DFT results

| formula | space group | case | functional | remark | result | measured |
|---|---|---|---|---|---|---|
| MoTiSiC | #186 | - | PBEsol | - | bulk modulus 210 GPa | - |
| GaInSb2N4 | #82 | - | PET-OMAD-S (machine-learned potential) | - | lowest optical phonon at the zone centre (negative if imaginary) -224.4 cm⁻¹ | - |
| rhombohedral Al4C3 | R-3m | -0.5% biaxial strain in the (0001) plane | PBEsol | - | theoretical band gap 1.23 eV | unstrained Al4C3 (R-3m): band gap = 2.0 eV (approximate value) |
| TlYS2 | R-3m | - | PET-OMAD-S (machine-learned potential) | - | elastic constant C44 28.26 GPa; Poisson's ratio (Hill average) 0.267; longitudinal speed of sound in a polycrystal 3.830 km/s; transverse speed of sound in a polycrystal 2.161 km/s; elastic Debye temperature 244.6 K | - |
| Al5Pt | #123 | - | r2SCAN | - | volume 15.5 Å³/atom | - |
| hexagonal close-packed Re | - | at a pressure of 6 GPa | PBEsol | - | density of states within about 0.2 eV of the Fermi level 0.831 states/eV per atom; mean Fermi velocity 5.644 10⁵ m/s | - |
| GaPt | #198 | - | r2SCAN | - | density of states within about 0.2 eV of the Fermi level 0.197 states/eV per atom | - |
| hexagonal WC | - | - | r2SCAN | - | resistivity times mean free path, ρλ (along c) 31.44 10⁻¹⁶ Ω m² | - |
| antifluorite Na2Se | Fm-3m | -1.5% uniaxial strain along [001] | PBEsol | - | energy relative to the unstrained cell 0.781 meV/atom; uniaxial stress, positive in tension -0.583 GPa | - |
| fcc Al | - | biaxial ε_∥ = -1.5%, (001) plane | r2SCAN | doubtful: the k-mesh, or the interpolation on it, may be too coarse | volume 15.6 Å³/atom | unstrained Al (Fm-3m): volume = 16.60 Å³/atom (diffraction) |
| L12 SnPt3 | - | at a pressure of 8 GPa | revPBE | - | density of states within about 0.2 eV of the Fermi level 0.284 states/eV per atom; mean Fermi velocity 3.237 10⁵ m/s | - |
| α-GeTe | R3m | -1.2% biaxial strain in the (0001) plane | r2SCAN | - | lattice constant a 4.137 Å; lattice constant c 11.18 Å; density 6.022 g/cm³; mean distance to the nearest neighbour 2.799 Å; shortest distance from Te to its first shell of neighbours 2.799 Å; longest distance from Te to its first shell of neighbours 3.293 Å | unstrained GeTe (R3m): a = 4.163 Å (powder X-ray diffraction), density = 6.14 g/cm³ |